First-principles data

Compound & Space group & Case & expt. & Functional & Remark & Computed energy gap [eV] \\
\hline
1T-HfS2 & P-3m1 & - & band gap 2.01 eV (CdI2-type layered hexagonal, single crystal, 300 K, optical absorption) & GW (G0W0@LDA) & doubtful: differences from other cells or methods may come from unequal k-meshes, smearings or other settings & 1.83 \\
Hg2SeS & P-4m2, tetragonal & - & - & DFT-HSE06 & - & 0.00 \\
mercury monobromide & I4/mmm, tetragonal & [100] axis strained uniaxially by -0.8% & - & r²SCAN+D3(BJ) & - & 2.18 \\
TaNbW2S4Se4 & P-6m2, hexagonal & (0001) biaxial strain, ε = +1.6% & - & optB88-vdW & - & 0.00 \\
2H-copper(I) gallium oxide & - & - & CuGaO2 (delafossite): optical gap 3.6 eV (direct absorption edge) & GW (G0W0@PBE) & - & 1.90 \\
Sn2GeSi & Pmm2, orthorhombic & +2% biaxial (001) strain at constant perpendicular cell length & - & DFT-PBE & - & 0.00 \\
SrCaPbFeO6 & F-43m, cubic & - & - & MS2 & - & 0.00 \\
WCoGe2Si2 & P4/mmm, tetragonal & fixed WMoGe2Si2 cell & - & DFT-PBE & - & 0.00 \\